| Formula | Space group | Method | Cell volume per atom [Å³ per atom] | experiment |
|---|---|---|---|---|
| AlScN2 | Pna21, orthorhombic | PET-OMat-S (machine-learned potential) | 12.4 | - |
| In4TeSeS2 | Pm, monoclinic | r2SCAN+D3(BJ) | 29.6 | - |
| CrTi2N3 | I4/mmm, tetragonal | PET-OMat-S (machine-learned potential) | 9.3 | - |
| K4Br3Cl | Pm-3m, cubic | PET-MAD-S 1.6 (machine-learned potential) | 34.9 | - |
| hexagonal GeSb2Te4 | R-3m | rev-vdW-DF2 | 31.1 | - |
| Ag6NbVO8 | C2 | PET-OMat-S (machine-learned potential) | 15.8 | - |
| Co5FeMn2 | I4/mmm, tetragonal | MACE-MPA-0 (machine-learned potential) | 11.6 | - |
| L12 PdCu3 | - | MEAM (force field) | 12.0 | volume 12.56 Å³/atom (diffraction) |